{"compound": "triclinic V5W3O20", "space_group": "P1", "method": "HSE", "calculated band gap [eV]": 1.76}
{"compound": "monoclinic Pm3Os2O10", "space_group": "C2/m", "method": "HSE", "remark": "4f levels left out", "calculated band gap [eV]": 0.00}
{"compound": "monoclinic SrFeF5", "space_group": "P21/c", "method": "HSE", "calculated band gap [eV]": 5.30}
{"compound": "tetragonal barium tungstate", "method": "GW (G0W0@r²SCAN)", "calculated band gap [eV]": 7.34}
{"compound": "orthorhombic gadolinium manganite", "method": "HSE", "calculated band gap [eV]": 1.83, "lab value": "optical gap 1.2 eV (roughly, taken as an indirect gap, at an unstated temperature, from a Tauc plot of absorption, on a sol-gel sample)"}
{"compound": "tetragonal TaCo2Ru", "space_group": "P4/mmm", "method": "r²SCAN", "calculated band gap [eV]": 0.00}
{"compound": "tetragonal Cr2FeRh9", "space_group": "P4/mmm", "method": "r²SCAN", "calculated band gap [eV]": 0.00}
{"compound": "monoclinic Co2O(CO3)2", "space_group": "C2", "method": "r²SCAN+U", "calculated band gap [eV]": 1.70}
{"compound": "cubic MgHfNi4", "space_group": "F-43m", "method": "r²SCAN", "calculated band gap [eV]": 0.00}
{"compound": "Mg2RuGa3", "space_group": "R-3m", "method": "r²SCAN", "calculated band gap [eV]": 0.00}
{"compound": "monoclinic CsGaSb2", "space_group": "C2/c", "method": "HSE", "calculated band gap [eV]": 0.70}
{"compound": "rhombohedral BaTa2V2O11", "space_group": "R-3m", "method": "GW (G0W0@r²SCAN)", "calculated band gap [eV]": 4.66, "lab value": "band gap 2.36 eV (powder, UV-vis diffuse reflectance)"}
{"compound": "monoclinic DyIrF7", "space_group": "P21", "method": "r²SCAN", "remark": "4f levels left out", "calculated band gap [eV]": 0.56}
{"compound": "rhombohedral La2SiTe", "space_group": "R-3m", "method": "r²SCAN+rVV10", "calculated band gap [eV]": 0.00}
{"compound": "tetragonal La2Pt4In3Si", "space_group": "P-4m2", "method": "r²SCAN", "calculated band gap [eV]": 0.00}
{"compound": "Np2H2I3Cl", "space_group": "P3m1", "method": "HSE", "calculated band gap [eV]": 2.57}